{"formula": "CaGeN", "sg": "P4/nmm, No. 129", "case": "+3% uniaxial strain along [001]", "xc": "PBEsol", "volume [Å³ per atom]": 15.9}
{"formula": "paramontroseite O2V", "sg": "Pnma, No. 62", "xc": "MACE-MPA-0 (machine-learned potential)", "remark": "doubtful: it relaxed to a cell whose proportions differ from the given one's by over 8%", "lowest optical phonon at the zone centre (negative if imaginary) [cm⁻¹]": 61.00}
{"formula": "CdO4Zn3", "sg": "R-3m, No. 166", "xc": "PET-OMat-S (machine-learned potential)", "lowest optical phonon at the zone centre (negative if imaginary) [cm⁻¹]": 72.71}
{"formula": "Cl3MgTl", "sg": "Pm-3m, No. 221", "xc": "HSE06", "calculated smallest direct gap [eV]": 5.418}
{"formula": "AgInSn2", "sg": "Pmm2", "xc": "PBEsol", "lowest optical phonon at the zone centre (negative if imaginary) [cm⁻¹]": 31.81}
{"formula": "HfMgO3", "sg": "Cmcm, No. 63", "xc": "r²SCAN", "calculated band gap [eV]": 4.00}
{"formula": "CdCu2GeSe2Te2", "sg": "C2, No. 5", "xc": "HSE06", "calculated band gap [eV]": 0.82}
{"formula": "Ga3InN4", "sg": "Amm2, No. 38", "expt.": "In0.25Ga0.75N (alloy, P63mc): thermal conductivity = 2.8 W/(m K) (film, 608 nm, 295 K, time-domain thermoreflectance)", "xc": "r²SCAN", "lowest optical phonon at the zone centre (negative if imaginary) [cm⁻¹]": 105.4, "mean lattice thermal conductivity at 300 K [W/(m K)]": 77.19, "mean lattice thermal conductivity at 300 K with a single isotope of each element [W/(m K)]": 84.42}
{"formula": "GeS2Sb2Te2", "sg": "R3m, No. 160", "xc": "vdW-DF3-opt1", "volume [Å³ per atom]": 26.5}
{"formula": "Co2InMn", "sg": "Fm-3m, No. 225", "xc": "revTPSS", "net magnetic moment [μB per atom]": 1.18}
{"formula": "Co5Cr", "sg": "Cmmm, No. 65", "xc": "PBEsol", "remark": "doubtful", "net magnetic moment [μB per atom]": 0.61}
{"formula": "Al3BN2Sb2", "sg": "P3m1, No. 156", "xc": "r²SCAN", "formation energy [eV per atom]": -0.35}
{"formula": "CaSnS2", "sg": "P4/nmm", "xc": "PBEsol", "volume [Å³ per atom]": 23.2}
{"formula": "BaO2", "sg": "Cmcm", "case": "-3.6% uniaxial strain along [010]", "xc": "SevenNet-l3i5 (machine-learned potential)", "energy relative to the unstrained cell [meV/atom]": 0.689, "uniaxial stress, positive in tension [GPa]": -0.271}
{"formula": "B7P2Bi3Sb2", "sg": "R3m", "xc": "PET-MAD-S 1.6 (machine-learned potential)", "bulk modulus [GPa]": 101}
{"formula": "CsKP2Zn2", "sg": "P-3m1, No. 164", "xc": "RS-DDH", "calculated smallest direct gap [eV]": 1.461}
{"formula": "Cd4SSe2Te", "sg": "Amm2, No. 38", "xc": "PBEsol", "shear modulus (Hill average) [GPa]": 15.29, "Young's modulus (Hill average) [GPa]": 41.63, "Poisson's ratio (Hill average)": 0.361, "longitudinal speed of sound in a polycrystal [km/s]": 3.562, "transverse speed of sound in a polycrystal [km/s]": 1.659, "elastic Debye temperature [K]": 181.7}
{"formula": "B2BaHfO6", "sg": "R-3c, No. 167", "xc": "r²SCAN+D3(BJ)", "remark": "doubtful: it includes the strain energy of another functional's geometry", "formation energy [eV per atom]": -3.23}
{"formula": "LiY4Zn", "sg": "P4/mmm, No. 123", "xc": "r²SCAN+D3(BJ)+SOC", "formation energy [eV per atom]": -0.08}
{"formula": "Ag2MgS4Si", "sg": "I-42m, No. 121", "case": "at 2 GPa", "xc": "r²SCAN+D3(BJ)", "volume [Å³ per atom]": 20.7}
{"formula": "CuGa3P2Te2", "sg": "P-4m2, No. 115", "xc": "PET-MAD-S 1.6 (machine-learned potential)", "shear modulus (Hill average) [GPa]": 36.50, "Young's modulus (Hill average) [GPa]": 91.83, "elastic constant C11 [GPa]": 116.8, "elastic constant C12 [GPa]": 25.00, "elastic constant C13 [GPa]": 46.45, "elastic constant C33 [GPa]": 99.90}
{"formula": "InNbO4", "sg": "Cmcm", "xc": "PBEsol", "static dielectric constant": 8.7}
{"formula": "Mg4LaGa3", "sg": "P4/mmm", "xc": "PET-MAD-S 1.6 (machine-learned potential)", "elastic constant C44 [GPa]": 34.10, "Poisson's ratio (Hill average)": 0.256, "longitudinal speed of sound in a polycrystal [km/s]": 4.748, "transverse speed of sound in a polycrystal [km/s]": 2.720, "elastic Debye temperature [K]": 318.8}
{"formula": "Al4LaNb2", "sg": "I4/mmm, No. 139", "xc": "MACE-MPA-0 (machine-learned potential)", "remark": "without LO-TO splitting", "highest zone-center phonon frequency [cm⁻¹]": 263}
{"formula": "Ba2ScO3", "sg": "Immm", "case": "+1.5% uniaxial strain along [001]", "xc": "HISS", "calculated band gap [eV]": 0.00}
{"formula": "Mg2Si2Sr", "sg": "I4/mmm, No. 139", "case": "on the lattice of BaMg2Si2", "xc": "vdW-DF", "density of states within about 0.2 eV of the Fermi level [states/eV per atom]": 0.245}
{"formula": "ilmenite-type GeO3Zn", "sg": "R-3, No. 148", "case": "+3% biaxial strain in the (11-20) plane", "xc": "HSE06", "calculated band gap [eV]": 4.08}
{"formula": "HfO3Sr", "sg": "C2/m, No. 12", "xc": "r²SCAN", "volume [Å³ per atom]": 15.1}
{"formula": "AlO4Zn3", "sg": "I-42m, No. 121", "xc": "optB88-vdW", "density of states within about 0.2 eV of the Fermi level [states/eV per atom]": 0.104}
{"formula": "LuO4Sb", "sg": "C2/c, No. 15", "xc": "HSE06", "calculated band gap [eV]": 4.07}
{"formula": "ZnIn2SnP4", "sg": "I-42m", "xc": "PBEsol", "hole mass (harmonic mean over directions) [m_e]": 0.128, "shear modulus (Hill average) [GPa]": 35.82, "Young's modulus (Hill average) [GPa]": 91.71, "elastic constant C11 [GPa]": 100.0, "elastic constant C12 [GPa]": 53.55, "elastic constant C13 [GPa]": 53.99}
{"formula": "CdPbSn2S3Se", "sg": "Pm", "case": "on the lattice of PbGeSn2S3Se", "xc": "PBEsol", "remark": "without LO-TO splitting", "highest zone-center phonon frequency [cm⁻¹]": 225}